Simulation summary

| Crystal | Space group | System | Theory | Remark | Result | experimental value |
|---|---|---|---|---|---|---|
| HgP2 | R3m | conduction-band electrons | r2SCAN + SOC | The undoped crystal's own electrons and holes change the coefficient by 10 μV/K or more up to 10¹⁸ per cm³ at 600 K and up to 10¹⁹ at 900 K, and the second set's often at heavier doping and lower temperature too. Those values hang on the gap, and on giving electrons and holes the same relaxation time. r2SCAN usually makes a gap too narrow. HSE06 gives these bands a gap of 0.66 eV | (PF/τ)_max (300 K) 26 ×10¹⁰ W/(m K² s); (PF/τ)_max (600 K) 75 ×10¹⁰ W/(m K² s); (PF/τ)_max (900 K) 130 ×10¹⁰ W/(m K² s) | - |
| delafossite CuGaO2 | R-3m | - | DFT-r2SCAN | - | frequency-pressure slope of the highest phonon mode 5.1 cm-1/GPa; mode Grüneisen parameter of the highest-frequency phonon 1.18; lowest Grüneisen parameter among modes from 50 cm-1 upward -0.1; incompressibility 167 GPa | bulk modulus 202 GPa (delafossite, powder) |
| YNi4As2 | P42/mnm | - | DFT-r2SCAN | - | EPC constant λ 0.26; proportion of the total e-ph coupling strength λ carried by the three lowest-lying branches 12 %; superconducting transition temperature 0.00 K; anisotropic Tc 0.00 K; electronic specific heat coefficient γ including electron-phonon enhancement 14 mJ/(K² mol of formula units); density of states at the Fermi level for both spins 0.65 per eV per atom | - |
| CdTe5Zn4 | P3m1 | - | r2SCAN+rVV10 | - | vibrational contribution to the free energy at 50 K 21 meV atom⁻¹; vibrational contribution to the free energy at 100 K 14 meV atom⁻¹; vibrational contribution to the free energy at 200 K -13 meV atom⁻¹; vibrational contribution to the free energy at 298 K -52 meV atom⁻¹; vibrational contribution to the free energy at 600 K -215 meV atom⁻¹; vibrational contribution to the free energy at 1000 K -491 meV atom⁻¹ | - |